Simulation summary

crystal, space group, case, functional, calculated energy gap [eV], experiment
Al2PAs, P-4m2, +3.6% shear strain between [100] and [001], PBE0, 2.46, -
ferroelectric sodium nitrite, -, "+2% strain along [010], no Poisson relaxation", SCAN, 2.88, "unstrained NaNO2 (Imm2): optical gap 3.14 eV (single crystal, 298 K, approximate, optical absorption edge)"
tetragonal Sn3CdO4, P4mm, with the lattice vectors of Sn3ZnO4, HSE06, 0.80, -
K2Te, Fm-3m, -, mBJ, 3.95, -
PbMgFeH6, F-43m, at 12 GPa, HSEsol, 1.89, -
trigonal Ti3Ta3Al2C4, P-3m1, "+1.5% shear, axes [1-100] and [0001]", PBEsol, 0.00, -
high-temperature clinoenstatite (MgSiO3), C2/c, -1% uniaxial strain along [001], PBEsol0, 6.92, "unstrained MgSiO3 (enstatite, Pbca): band gap 8.8 eV (300 K, normal-incidence specular reflectance)"
rhombohedral B2NP, R-3m, -, r2SCAN, 0.00, -
Na2In2GeS6, Cc, -1.6% uniaxial strain along [001], HSE06@PBE, 3.31, "unstrained Na2In2GeS6 (Cc): band gap 3.17 eV (powder, 298 K, UV-vis diffuse reflectance)"
Al4SbAs3, P-43m, +2.25% biaxial strain in the (001) plane, PBE0, 1.94, -
insoluble anhydrite (anhydrous calcium sulfate), -, "+1.6% strain along [100], no Poisson relaxation", LDA, 5.98, -
tetragonal BaNi2As2, I4/mmm, "+2.25% biaxial strain in the (001) plane, other dimensions held", LDA, 0.00, "unstrained BaNi2As2 (I4/mmm): band gap 0 eV (metallic, no gap)"
cubic ordered InSb0.25P0.75, P-43m, -, HSE06, 0.78, -
rhombohedral germanium(II) selenide, -, -, PBEsol, 0.27, "GeSe (Pnma): band gap 1.0 eV (single crystal, optical absorption)"
tetragonal ordered CdSe0.5Te0.5, P-4m2, -, PBEsol, 0.40, -
orthorhombic tridymite (silicon(IV) oxide), C2221, -, PBE, 5.53, SiO2 (phase not stated): band gap 9.0 eV (300 K)